Computed values

- Ca3La2Ni7 [P-3m1]: r²SCAN+rVV10 volume 22.3 Å³/atom
- monoclinic AsGe5Nb3 [C2, #5]: r²SCAN+rVV10 volume 16.1 Å³/atom
- Mg3Nb6O11 [P-3m1]: r²SCAN0 volume 11.6 Å³/atom [lab value: volume = 11.80 Å³/atom (diffraction)]
- tetragonal Al2N4W [I-4, #82]: r²SCAN+rVV10 volume 12.7 Å³/atom